Simulation summary

1. tetragonal Cr2BiAgO8 (I-4), shear strain of +1.8% between the [100] and [001] directions: HSE06 hybrid DFT theoretical smallest direct gap 2.276 eV
2. rhombohedral ErLiSe2 (R-3m), -1.2% (0001) biaxial strain: DFT-LDA net moment 0.7 μB per atom
3. hexagonal ReVSe4 (P-6m2), pressure: 3 GPa: DFT-LDA density of states within about 0.2 eV of the Fermi level 0.883 states/eV per atom, largest spin moment on one atom 0.000 μB
4. Ga3PSb2 (C222): B3LYP (remark: doubtful: it includes the strain energy of another functional's geometry) energy relative to the I-4m2 order -7.471 meV/atom
5. LaBiSc2O6 (P3m1): SevenNet-l3i5 (machine-learned potential) (remark: without LO-TO splitting) top optical phonon 578 cm⁻¹
6. KNaGa2Te4 (I422), +2% uniaxial strain along [110], other dimensions held: GGA-PBEsol energy relative to the unstrained cell 1.387 meV/atom, uniaxial stress, positive in tension 0.736 GPa
7. AlN (F-43m), on the lattice of GaN: GGA-PBE (remark: without LO-TO splitting) top optical phonon 548 cm⁻¹ [experiment: AlN (F-43m): highest zone-centre phonon = 646 cm⁻¹ (film, infrared spectroscopic ellipsometry)]
8. hexagonal PbSi2C3 (P63mc): GGA-PBEsol bulk modulus 167 GPa
9. cubic CuAl (Pm-3m), initial space group P4/mmm: WC volume 13 Å³ per atom [experiment: CuAl (C2/m): volume = 14.03 Å³/atom (diffraction)]
10. rhombohedral Ga3In4Sb7 (R3m), R3m atomic arrangement with 29% mixed pairs: PET-OMAD-S (machine-learned potential) bulk modulus 44 GPa
11. MgCdSe2 (R3m): DFT-LDA density 4.684 g/cm³, mean distance to the nearest neighbour 2.556 Å, lattice constant a 4.204 Å, lattice constant c 20.47 Å, mean distance from the Cd site to its 4 nearest neighbours 2.593 Å
12. copper (Cu): LAK density of states within about 0.2 eV of the Fermi level 0.290 states/eV per atom, mean Fermi velocity 11.45 10⁵ m/s, shear modulus (Hill average) 53.62 GPa, Young's modulus (Hill average) 142.9 GPa, elastic constant C11 171.6 GPa, elastic constant C12 128.0 GPa [experiment: shear modulus = 48.3 GPa (fcc), Young's modulus = 130 GPa (fcc, 298 K), C11 = 170 GPa (single crystal, 300 K, ultrasonic pulse-echo), C12 = 123 GPa (fcc, single crystal, 298 K)]
13. Ga2SbPAs2 (I-4m2): PW91 density of states within about 0.2 eV of the Fermi level 0.415 states/eV per atom
14. HfSSe, sheet, +1.5% biaxial strain in its plane: rSCAN (remark: doubtful) ionization potential 6.3 eV
15. trigonal LiNaSO (P3m1): PBEsol+D3(BJ) volume 16 Å³ per atom
16. orthorhombic MoRu11 (Pmm2), +3% axial strain in the [100] direction: MS2 volume 14 Å³ per atom
17. hexagonal Cd3Cs2N2Se (P6/mmm): MACE-MPA-0 (machine-learned potential) shear modulus (Hill average) 4.76 GPa, Young's modulus (Hill average) 13.51 GPa, elastic constant C11 60.53 GPa, elastic constant C12 54.82 GPa, elastic constant C13 7.65 GPa, elastic constant C33 29.68 GPa
18. MoPt2 (Immm), -1.2% biaxial strain in the (001) plane: GGA-PBE density of states within about 0.2 eV of the Fermi level 0.629 states/eV per atom, mean Fermi velocity 5.142 10⁵ m/s, energy relative to the unstrained cell 7.819 meV/atom, mean in-plane stress, positive in tension -6.851 GPa
19. trigonal ZnCd2MgS4 (P3m1), -3.6% axial strain in the [11-20] direction: HSE06@PBE theoretical smallest direct gap 2.509 eV
20. monoclinic AlGaIn4P6 (Cm), -1.5% axial strain in the [100] direction: GGA-PBEsol mean electron mass 0.10 electron masses
21. tetragonal VTiO4 (I-4m2), +3.6% (001) biaxial strain: DFT-LDA volume 11 Å³ per atom
22. monoclinic Ni3K2Rb2O6 (C2/m): PBE+U lattice constant a 9.240 Å, lattice constant b 6.271 Å, lattice constant c 7.924 Å, β of the conventional cell 91.20 °
23. trigonal Fe2NCl (P3m1), with the lattice vectors of Co2NCl: RPBE density of states within about 0.2 eV of the Fermi level 0.461 states/eV per atom, mean Fermi velocity 2.648 10⁵ m/s, spin polarisation near the Fermi level 10.43 %, largest spin moment on one atom 2.901 μB
24. MgZnGe2O4 (Pm): GGA-PBE mean distance from the Zn site to its 4 nearest neighbours 2.000 Å
25. orthorhombic calcium iodide (CaI2) (Pnnm), +1.6% axial strain in the [010] direction: r2SCAN meta-GGA volume 42 Å³ per atom
26. GeSb2Se4 (R-3m), -1.5% biaxial strain in the (0001) plane: GGA-PBEsol lattice constant a 3.798 Å, lattice constant c 39.13 Å, density 6.442 g/cm³, mean distance to the nearest neighbour 2.737 Å, shortest distance from Sb to its first shell of neighbours 2.795 Å, longest distance from Sb to its first shell of neighbours 2.795 Å
27. monoclinic GaIn3Cu4O8 (C2/m): DFT-LDA mean electron mass 0.47 electron masses
28. Mo3S4Se2, sheet: PBE0@PBE theoretical smallest direct gap 2.890 eV
29. tetragonal Hf2LaNaO6 (P4/mmm): r2SCAN meta-GGA (remark: doubtful) hole mass (harmonic mean over directions) 1.385 m_e
30. tetragonal TiZrBa2O6 (P4/mmm): GGA-PBE energy of formation -3.2 eV per atom
31. rhombohedral SnGeSe2 (R-3m), +1% (0001) biaxial strain: r2SCAN meta-GGA energy relative to the unstrained cell 1.412 meV/atom, mean in-plane stress, positive in tension 0.909 GPa
32. Fe2NiB3 (Cmcm), -4.5% biaxial strain in the (001) plane, other dimensions held: GGA-PBE net moment 0.1 μB per atom